Calculated properties

Task: estimate the DFT (r2SCAN) result for rhombohedral strontium lead sulfide SrPb₃S₄ (R-3m, #166) (+0.5% uniaxial strain parallel to [1-100]) (remark: without LO-TO splitting).
Answer: highest zone-center phonon frequency 249 cm-1

Task: estimate the HSEsol result for YbNi4Zn (F-43m).
Answer: calculated band gap 0.00 eV

Task: estimate the PET-OMat-S+D3(BJ) (machine-learned potential) result for delafossite InAgO₂ (-3% uniaxial strain parallel to [11-20]).
Answer: energy relative to the unstrained cell 5.577 meV/atom and uniaxial stress, positive in tension -4.032 GPa

Task: estimate the DFT (r2SCAN) result for trigonal potassium lithium palladium chloride KLiPdCl₆ (P312, #149).
Answer: volume 26.7 Å³/atom

Task: estimate the DFT (LDA) result for NiAs-type ScTe (-2% uniaxial strain parallel to [1-100]) (remark: without LO-TO splitting).
Answer: highest zone-center phonon frequency 243 cm-1

Task: estimate the hybrid DFT (HSE06) result for cubic TiNH (F-43m, #216) (sheared by +1.5% between the [001] and [110] axes).
Answer: lowest optical phonon at the zone centre (negative if imaginary) 154.8 cm⁻¹

Task: estimate the r2SCAN+D3(BJ) result for triclinic Hg₃GeS₄ (P1, #1) (remark: without LO-TO splitting).
Answer: highest zone-center phonon frequency 398 cm-1

Task: estimate the rVV10 result for monoclinic ScClI₂ (C2/m, #12).
Answer: formation energy -1.85 eV/atom

Q: What does DFT (PBEsol) give for MoP (P-6m2) (+2% biaxial strain in the (11-20) plane) (remark: without LO-TO splitting)?
A: The highest zone-center phonon frequency is 395 cm-1.
Measurements on unstrained MoP (P-6m2) find a highest zone-centre phonon of 409 cm⁻¹ (single crystal, Raman at room temperature).

Task: estimate the BEEF-vdW result for orthorhombic intermetallic YPt₂Pd (Cmmm, #65).
Answer: volume 17.9 Å³/atom

Task: estimate the DFT (LDA) result for monoclinic intermetallic Zr₃Pt₆Fe₂Co (C2/m, #12).
Answer: density of states within about 0.4 eV of the Fermi level 0.711 states/eV per atom, spin polarisation near the Fermi level -65.74 % and largest spin moment on one atom 1.937 μB

Q: What does mBEEF give for MnRuNiAl (F-43m)?
A: The volume is 12.5 Å³/atom.

Task: estimate the DFT (PBEsol) result for tetragonal intermetallic Ir₃Rh (P4/mmm, #123).
Answer: phonon-limited resistivity at 300 K 5.2 μΩ cm

Task: estimate the M06-HF result for cubic magnesium zinc sulfide MgZn₃S₄ (P-43m, #215) (under biaxial strain of -1.5% in the (001) plane).
Answer: calculated band gap 8.47 eV
Experiment gives Zn0.75Mg0.25S (alloy, P63mc) a band gap of 3.95 eV (film, 300 K, optical transmission).

Task: estimate the DFT (PBEsol) result for FeRu2In (R-3m).
Answer: net magnetic moment 0.00 μB/atom

Task: estimate the PET-OMat-S (machine-learned potential) result for monoclinic AgLi₃Br₃I (Cm, #8).
Answer: lowest optical phonon at the zone centre (negative if imaginary) 38.95 cm⁻¹

Task: estimate the DFT (r2SCAN) result for orthorhombic Sn₃Rh₃Zr₃LiNa₂ (Imm2, #44).
Answer: volume 17.6 Å³/atom

Task: estimate the DFT (PBEsol) result for cubic intermetallic TaNbW₂ (Fm-3m, #225).
Answer: volume 16.5 Å³/atom

Task: estimate the SevenNet-l3i5+D3(BJ) (machine-learned potential) result for CaIn2O4 (Cmcm) (+0.5% biaxial strain in the (100) plane) (remark: without LO-TO splitting).
Answer: highest zone-center phonon frequency 599 cm-1

Q: What does optB86b-vdW give for 27R-SiC (+3% [1-100] uniaxial strain, lateral dimensions fixed)?
A: The calculated smallest direct gap is 3.135 eV.
Experimentally, unstrained SiC (3C, F-43m) has a smallest direct gap of 6.0 eV (298 K).

Q: What does PET-OMAD-S (machine-learned potential) give for hexagonal barium sulfide BaS (P6₃/mmc, #194)?
A: The volume is 31.3 Å³/atom.
Measurements on BaS (Fm-3m) find a volume of 32.58 Å³/atom (diffraction).

Q: What does r2SCAN+SOC give for MoSi2-type PdTi₂ (I4/mmm, #139) (-2.25% uniaxial strain parallel to [100])?
A: The volume is 15.8 Å³/atom.
Experiment gives unstrained PdTi2 (I4/mmm) a volume of 16.00 Å³/atom (diffraction).

Q: What does DFT (PBEsol) give for hexagonal intermetallic Hf₄InAl (P-6m2, #187)?
A: The elastic constant C33 is 223.3 GPa, the elastic constant C44 is 56.24 GPa, the Poisson's ratio (Hill average) is 0.295, the longitudinal speed of sound in a polycrystal is 4.046 km/s, the transverse speed of sound in a polycrystal is 2.180 km/s and the elastic Debye temperature is 266.2 K.

Task: estimate the DFT (r2SCAN) result for BaAuGa3 (I4mm).
Answer: formation energy -0.58 eV/atom